Ge4S3Se5 (C2), (100) surface, 10.2 Å film by DFT-PBE → ionization energy 5.7 eV
(0 0 1) alpha-cristobalite germanium dioxide surface, slab thickness = 7.3 Å by HSE06@PBE → ionization energy 9.5 eV
(11-20) rhombohedral GeSiCSn surface (R3m, rhombohedral), slab thickness = 7.5 Å by DFT-PBE → ionization energy 4.5 eV
ordered Mo<sub>0.75</sub>W<sub>0.25</sub>Te<sub>2</sub>, free-standing 2D crystal by DFT (LDA) → ionization energy 5.1 eV
(0 1 0) γ-aluminum hydride surface, slab thickness = 11.1 Å by HSE06@PBE → ionization energy 6.9 eV
(1 0 0) monoclinic Pb<sub>6</sub>S<sub>5</sub>Se surface (C2/m, monoclinic), slab thickness = 12.6 Å by HSE06@PBE → ionization energy 4.8 eV
rhombohedral SnSb<sub>2</sub>Te<sub>4</sub> (R-3m, rhombohedral), free-standing 2D crystal, thickness 1 layer by optB88-vdW → ionization energy 5.1 eV
HfZrO4, (001) film, about 8 Å thick ({101} on the underlying tetragonal axes) by DFT (LDA) → ionization energy 6.7 eV
ZnS (P42/mnm), (001) surface, 11.4 Å film by PBE+D3(BJ) → ionization energy 6.1 eV [expt.: ZnS (phase not stated): ionisation energy = 7.5 eV (photothreshold)]
(0 0 1) monoclinic GeSi<sub>2</sub> surface (C2/c, monoclinic), 16.2 Å layer with hydrogen surface passivation by HSE06@PBE → ionization energy 4.7 eV
HgCdSe2 (P3m1), (11-20) surface, 8.8 Å film by DFT-PBE → ionization energy 5.7 eV
(11-20) rhombohedral ordered NaTa<sub>0.5</sub>Nb<sub>0.5</sub>O<sub>3</sub> surface (R-3, rhombohedral), slab thickness = 5.5 Å by DFT-PBE → ionization energy 5.9 eV
(1 1 0) tetragonal ordered Ga<sub>0.5</sub>Al<sub>0.5</sub>N surface (P4/mmm, tetragonal), slab thickness = 16.6 Å by PBE+D3(BJ) → ionization energy 4.3 eV
Ta2O5 (Cmmm), (010) surface, 13.1 Å film by DFT-PBE → ionization energy 5.6 eV
rock-salt BaTe (Fm-3m), (110) surface, 14.7 Å film by DFT-PBEsol → ionization energy 4.0 eV [expt.: BaTe (cubic, Fm-3m): ionisation energy = 4.8 eV (298 K, photoelectric threshold)]
rhombohedral antimony trisulfide (Sb<sub>2</sub>S<sub>3</sub>) (R-3m, rhombohedral), free-standing 2D crystal, thickness 1 layer by optB88-vdW → ionization energy 6.4 eV
(11-20) trigonal InAl<sub>2</sub>AsSb<sub>2</sub> surface (P3m1, trigonal), slab thickness = 8.7 Å by DFT-PBE → ionization energy 4.9 eV
tungsten disulfide (WS<sub>2</sub>), free-standing 2D crystal by DFT-PBE → ionization energy 5.7 eV
(0 1 0) monoclinic ordered Ga<sub>0.75</sub>Al<sub>0.25</sub>As surface (Cm, monoclinic), slab thickness = 10.2 Å by HSE06@PBE → ionization energy 5.4 eV
rhombohedral ordered WSe<sub>1.75</sub>S<sub>0.25</sub> (R3m, rhombohedral), free-standing 2D crystal, 2 ML by DFT (LDA) (remark: doubtful) → ionization energy 5.1 eV
ZnGa2S4, Cu substituting for Zn in a sheet, 1 in 4 by HSEsol → ionization energy 5.3 eV
GaAlO3 (R3c), (11-20) surface, 9.8 Å film by PBE+D3(BJ) → ionization energy 7.1 eV
orthorhombic titanium dioxide (TiO<sub>2</sub>) (Pnma, orthorhombic), (0 0 1) slab, slab thickness = 13.6 Å by WC → ionization energy 6.3 eV [expt.: TiO2 (P42/mnm): ionisation energy = 7.36 eV (single crystal, (001) face, photoelectron spectroscopy)]
trigonal MoSSe (P-3m1, trigonal), free-standing 2D crystal, 2 ML by vdW-DF-cx → ionization energy 4.7 eV
(0 1 0) monoclinic ordered In<sub>0.8</sub>Al<sub>0.2</sub>P<sub>0.6</sub>Sb<sub>0.4</sub> surface (Cm, monoclinic), slab thickness = 4.3 Å by revPBE+D3(BJ) → ionization energy 5.2 eV
GeSiO4 (C2221), (110) surface, 10.2 Å film by DFT (LDA) → ionization energy 8.7 eV
hafnium oxide (HfO<sub>2</sub>), slab model of the (100) surface, thickness of about 9 Å, with substitution of the outermost Hf by Zr by DFT (LDA) → ionization energy 5.3 eV
2H-SnS2 (P-3m1), sheet, 1 layer by PBE+D3(BJ) → ionization energy 6.8 eV [expt.: SnS2 (P-3m1): ionisation energy = 6.54 eV]
In3GaSe3S (Cm), sheet, 2 layers by r2SCAN+D3(BJ) (remark: doubtful) → ionization energy 5.9 eV
(11-20) trigonal AlBNSb surface (P3m1, trigonal), slab thickness = 6.8 Å by DFT-PBEsol → ionization energy 4.4 eV
CdI2-type hafnium diselenide, free-standing 2D crystal, thickness 1 layer by DFT-PBE → ionization energy 5.5 eV
Ga3AlN4 (P3m1), (11-20) surface, 8.0 Å film by DFT-PBE → ionization energy 5.7 eV